Calculated properties

HSE06@PBE predicts that Pb2HfSnO6 [I4/m, No. 87] (+1.6% biaxial strain parallel to (100)) has a calculated lowest direct band-gap energy E_dir of 3.466 eV. PBE+D3(BJ) predicts that TiPt3SSe7 [P3m1, No. 156] (+2.4% biaxial strain in (11-20), no Poisson relaxation) has a net magnetization of 0.01 Bohr magnetons per atom. PBEsol gives ZnSnSe2 [Pm] a Hill-averaged shear modulus GH of 12.16 GPa and a Young's modulus (Voigt–Reuss–Hill average) of 32.70 GPa. r2SCAN predicts that HfTa3C4 [Pm-3m] (at 2.5 GPa) has a calculated band gap of 0.00 eV. MACE-MPA-0 (machine-learned potential) predicts that La2FeScO6 [P4/mmm, No. 123] (at p = 20 GPa) has an average volume per atom of 11.7 Å^3/atom. PBEsol gives wurtzite zinc sulfide [P6_3mc, No. 186] (-1% uniaxial deformation along [11-20]) a calculated band gap of 2.12 eV. When unstrained ZnS (2H, P63mc) is measured, the band gap is 3.91 eV (2 K, gap at Gamma). r2SCAN gives Li6CTe [P-6m2, No. 187] a density ρ of 2.459 g/cm3, a ⟨dNN⟩ of 2.232 Å and an a of 4.275 Å. PBE+D3(BJ) predicts that ScVF6 [P-31m, No. 162] has an average volume per atom of 14.9 Å^3/atom. GFN1-xTB (tight binding) gives W4SSe7 [P3m1] (+2.4% uniaxial strain along [1-100]) an average volume per atom of 18.9 Å^3/atom. PBE gives a sheet of WRe2S3Se3 (+1% biaxial strain in its plane) (remark: doubtful) an electron affinity χ of 4.21 eV. LDA gives Be12V [I4/mmm, No. 139] (+0.5% biaxial strain parallel to (001)) a net magnetization of 0.00 Bohr magnetons per atom. PBEsol predicts that Ga3N2Sb [I-4m2, No. 119] has a density ρ of 6.134 g/cm3, a ⟨dNN⟩ of 2.131 Å, an a of 3.148 Å, a unit cell dimension c of 19.61 Å and a mean bond length between the N site and its 4 nearest neighbours of 1.954 Å. PBEsol+D3(BJ) predicts that ordered RbCaAs0.5Sb0.5 [P4mm, No. 99] (+1% biaxial strain parallel to (001)) has an average volume per atom of 35.1 Å^3/atom. r2SCAN predicts that CdInGaSe4 [I-4] (-3% biaxial strain in the (110) plane) has a hole effective mass (harmonic mean over directions) of 0.312 m₀, a ΔE vs. the undeformed cell of 12.61 meV per atom and an avg. in-plane stress (+ = tension) of -2.422 GPa. MACE-MPA-0 (machine-learned potential) gives half-Heusler LiMgBi a formation energy of -0.40 eV atom⁻¹. PBEsol predicts that Pb2NbSnO6 [I4/m, No. 87] (remark: doubtful: two programs disagree under PBEsol) has an average volume per atom of 13.7 Å^3/atom. optB86b-vdW gives PbGa [I-4m2, No. 119] an average DOS within approximately ±0.2 eV of the Fermi level of 0.578 states/eV per atom and an average Fermi velocity of 10.32 10⁵ m/s. optB88-vdW predicts that ZnGeO2 [C2/m, No. 12] (at p = 3 GPa) has an average volume per atom of 12.0 Å^3/atom. PBEsol predicts that YInN2 [P4/nmm, No. 129] has a hole effective mass (harmonic mean over directions) of 0.711 m₀. PET-OMAD-S (machine-learned potential) gives Mg6HgTe7 [R3m, No. 160] a Hill-averaged shear modulus GH of 9.18 GPa, a Young's modulus (Voigt–Reuss–Hill average) of 25.59 GPa, an elastic stiffness coefficient c11 of 56.62 GPa, an elastic stiffness coefficient c12 of 34.40 GPa, an elastic stiffness coefficient c13 of 30.99 GPa and an elastic stiffness coefficient c33 of 55.50 GPa. LDA predicts that RuCrN2 [P3m1, No. 156] (at the lattice parameters of RuWN2) has a calculated band gap of 0.00 eV. r2SCAN predicts that HfNb2VO8 [Cmmm] (+0.8% uniaxial strain along [001]) has a calculated band gap of 0.00 eV. PBEsol gives bismuth ferrite (BiFeO3) [R3c, No. 161] (+1% biaxial strain parallel to (0001)) (remark: not the ground state) an a of 5.514 Å, a unit cell dimension c of 13.25 Å, a density ρ of 8.934 g/cm3, a ⟨dNN⟩ of 2.039 Å, a shortest Bi–neighbor distance in the first coordination shell of 2.373 Å and a first-shell Bi bond distance (max.) of 2.443 Å. As measured, unstrained BiFeO3 (R3c) has a density of 8.38 g/cm³ (bulk). As measured, unstrained BiFeO3 (rhombohedral perovskite, R3c) has a = 5.581, c = 13.876 Å (298 K). PBE gives copper (Cu) an average DOS within approximately ±0.2 eV of the Fermi level of 0.293 states/eV per atom, an average Fermi velocity of 11.25 10⁵ m/s, a Hill-averaged shear modulus GH of 49.37 GPa, a Young's modulus (Voigt–Reuss–Hill average) of 133.2 GPa, an elastic stiffness coefficient c11 of 178.8 GPa and an elastic stiffness coefficient c12 of 131.0 GPa. When it is measured, the shear modulus is 46 GPa (99.90% pure), the Young's modulus is 117 GPa (bulk material), the C11 is 170 GPa (fcc) and the C12 is 121.4 GPa (single crystal, 300 K).